NaCuHf2Se5 (Cmcm): theory against experiment

### Volume
| source | value | notes |
|---|---|---|
| MACE-MPA-0+D3(BJ) (machine-learned potential) | 22.17 Å³/atom | calculated |
| r2SCAN | 23.69 Å³/atom | calculated |
| PBE | 24.36 Å³/atom | calculated |
| HSE06 | 24.08 Å³/atom | calculated |
| r2SCAN+rVV10 | 22.96 Å³/atom | calculated |
| lab | 23.10 Å³/atom | diffraction |